{"compound": "B2NbO6Rb", "space_group": "Pmn21", "method": "hybrid DFT (HSE06)", "calculated minimum direct energy gap [eV]": 5.09}
{"compound": "K2NaAlH6", "space_group": "Fm-3m", "method": "HSE06+D3", "atomic volume [Å³ per atom]": 12.2}
{"compound": "Pt3Se6Sn2", "space_group": "R3m", "method": "hybrid DFT (HSE06)", "calculated minimum direct energy gap [eV]": 1.54, "density [g/cm3]": 6.97, "energy relative to competing phases [meV/atom]": 50}
{"compound": "Al2B4MoRe3", "space_group": "Amm2", "method": "time-dependent LDA", "TDDFT principal electron energy-loss peak position [eV]": 24.9}
{"compound": "CaLi2S4Zr", "space_group": "C2", "method": "DFT (r2SCAN)", "atomic volume [Å³ per atom]": 19.7}
{"compound": "O9SeThV2", "space_group": "Pbcm", "method": "DFT (r2SCAN)", "atomic volume [Å³ per atom]": 13.7, "experimental value": "volume 13.62 Å³/atom (100 K, diffraction)"}
{"compound": "PdBr2", "space_group": "Pnnm", "method": "r²SCAN+rVV10", "E_form [eV atom⁻¹]": -0.37, "experimental value": "formation enthalpy -104 kJ/mol (PdCl2 type)"}
{"compound": "K6O4Sr", "space_group": "P-43m", "method": "r²SCAN with independent particles and HSE06's gap, where absorption reaches 1 per μm", "remark": "0.67 eV above the gap", "photon energy at which the absorption coefficient reaches 1 μm⁻¹ [eV]": 3.73}
{"compound": "CuLaMgP2", "space_group": "P3m1", "method": "DFT (r2SCAN)", "electronic contribution to the dielectric constant": 12.03, "min. optical phonon freq. (Γ point) [1/cm]": 96, "frequency of the highest optical mode at the Γ point (LO–TO splitting included) [1/cm]": 403}
{"compound": "potassium tin tribromide (KSnBr3)", "space_group": "Cmcm", "method": "r²SCAN+rVV10", "density [g/cm3]": 4.01, "energy relative to competing phases [meV/atom]": 15, "E_coh [eV atom⁻¹]": 3.06}
{"compound": "Ca2IP", "space_group": "R-3m", "method": "r²SCAN+rVV10", "calculated band gap [eV]": 1.90}
{"compound": "AsCa2Ni", "space_group": "Cmcm", "method": "DFT (r2SCAN)", "atomic volume [Å³ per atom]": 21.1}
{"compound": "Mo2O15Te2W", "space_group": "R3c", "method": "DFT (r2SCAN)", "density [g/cm3]": 5.91, "energy relative to competing phases [meV/atom]": 50, "E_coh [eV atom⁻¹]": 4.93}
{"compound": "chromium diphosphide (CrP2)", "space_group": "Cmc21", "method": "PBEsol, harmonic", "lowest non-acoustic phonon frequency at Γ using the PBEsol functional (negative values denote imaginary modes) [1/cm]": 241, "highest Γ-point phonon frequency without LO-TO splitting (PBEsol) [1/cm]": 539, "PBEsol-calculated frequency of the lowest-lying cell-doubling phonon (negative for an unstable mode) [1/cm]": 142, "largest imaginary phonon frequency from PBEsol (shown as negative, 0 if none) [1/cm]": 0, "ω_max (PBEsol phonons) [1/cm]": 549, "centroid of the PBEsol phonon density of states [1/cm]": 329}
{"compound": "LiO5SiU", "space_group": "Aem2", "method": "DFT (r2SCAN)", "density [g/cm3]": 5.64, "energy relative to competing phases [meV/atom]": 60, "E_coh [eV atom⁻¹]": 6.31}
{"compound": "LiCa3N", "space_group": "R3m", "method": "DFT (PBEsol)", "net magnetization [μB per atom]": 0.00}